V2PdAu (P4/mmm) was studied in DFT-LDA, where its bulk modulus K equals 232 GPa. Within GGA-PBEsol, AuC2HgTi4 (P-6m2, no. 187) is found to have an average DOS within approximately ±0.2 eV of the Fermi level of 0.670 states/eV per atom. Within DFT-LDA, Se3Sn2Zn (I4/mmm, no. 139) (with the lattice vectors of CdSn2Se3) is found to have an average DOS within approximately ±0.2 eV of the Fermi level of 0.146 states/eV per atom. Within r²SCAN, Mn2Nb5Ta5 (Pmm2, no. 25) (Pmm2 configuration, 52% heteroatomic pairs) is found to have a density of 12.19 g/cm3, a mean nearest-neighbour distance of 2.692 Å, a length of lattice vector a of 3.222 Å, a b of 4.668 Å and a c-axis length of 13.40 Å. Within r²SCAN, B19 NbPt is found to have a vt (polycrystal) of 2.751 km s⁻¹ and an elastic-constant Debye temperature TD of 361.6 K. Within EAM (force field), hexagonal close-packed Mo (remark: doubtful: it relaxed to a cell whose proportions differ from the given one's by over 8%) is found to have a V/N of 17.5 Å^3/atom. In experiments on Mo (Im-3m), the volume is 15.59 Å³/atom (diffraction). Within GW (G0W0 from r²SCAN), ClCsI5Nb (P1, no. 1) (with the lattice vectors of RbNbI5Cl) is found to have a theoretical lowest direct bandgap of 1.691 eV. C10H14MgN4O8 (P-1) was studied in Hartree-Fock, where its theoretical band gap equals 11.79 eV.